Computed values

We ran DFT-r2SCAN on Sc3S2 (No. 166) (ε_[0001] = +1.2%, uniaxial) and found that its V/N is 20 Å^3/atom.
We ran DFT-HSE06 on Cu3InSb2 (I4/mmm) and found that its V/N is 20 Å^3/atom.
We ran DFT-HSE06 on ordered Ca2Si0.5Ge0.5O4 (No. 22) and found that its V/N is 14 Å^3/atom.
We ran PBEsol+SOC on InSn (P4/mmm) and found that its V/N is 26 Å^3/atom.
When RbTlPdF3Br (No. 6) (-2% isotropic strain within the (001) plane) is calculated with vdW-DF, the V/N is 24 Å^3/atom.
We ran r2SCAN+SOC on RuCoNi2Si8 (No. 123) and found that its V/N is 13 Å^3/atom.
When BaLaNO (No. 160) (+0.5% isotropic strain within the (10-10) plane) is calculated with DFT-HSE06, the V/N is 20 Å^3/atom.
When KNa2BiBr6 (No. 146) (-0.8% isotropic strain within the (0001) plane) is calculated with DFT-r2SCAN, the V/N is 34 Å^3/atom.
When FeAl2 (No. 69) is calculated with PET-OMat-S (machine-learned potential), the V/N is 15 Å^3/atom.
We ran r2SCAN0 on CuAlTe2 (I-42d) and found that its V/N is 27 Å^3/atom.
When Sr5CaAs4P2 (No. 38) is calculated with DFT-HSE06, the V/N is 29 Å^3/atom.
We ran TM on YFe2SiP (No. 107) and found that its V/N is 14 Å^3/atom.
We ran HISS on Ca2IrPt3 (R-3m) and found that its V/N is 18 Å^3/atom.
We ran PET-OMat-S (machine-learned potential) on BaSrPdAg (Amm2) and found that its V/N is 32 Å^3/atom.
When Cs4H2ClBr (No. 10) (pressurized to 6 GPa) is calculated with mBEEF, the V/N is 30 Å^3/atom.
We ran rev-vdW-DF2 on InNH2 (No. 160) and found that its V/N is 13 Å^3/atom.
We ran DFT-PBEsol on LaAuZnAs2 (No. 156) and found that its V/N is 22 Å^3/atom.
We ran EAM (force field) on PtAg2Cu3 (P2/m) and found that its V/N is 14 Å^3/atom.
When Ti2MoAl (P42/mmc) is calculated with PET-OMAD-S (machine-learned potential), the V/N is 15 Å^3/atom.
When bismuth orthotantalate (BiTaO4) (No. 88) is calculated with DFT-r2SCAN, the V/N is 13 Å^3/atom. Measurements on BiTaO4 (Pnna) find a volume of 13.72 Å³/atom (diffraction).
We ran DFT-r2SCAN on Ta3GeAs5 (No. 5) and found that its V/N is 17 Å^3/atom.
When ordered AuGa0.5Al0.5Se2 (No. 121) is calculated with DFT-PBEsol, the V/N is 24 Å^3/atom.
We ran DFT-PBEsol on Ge3O4 (Pbam) and found that its V/N is 13 Å^3/atom.
We ran r2SCAN+D3(BJ) on magnesium boronitride (Mg3BN3) (No. 176) (pressurized to 9 GPa) and found that its V/N is 9 Å^3/atom. When Mg3BN3 (P63/mmc) at ambient pressure is measured, the volume is 12.46 Å³/atom (diffraction).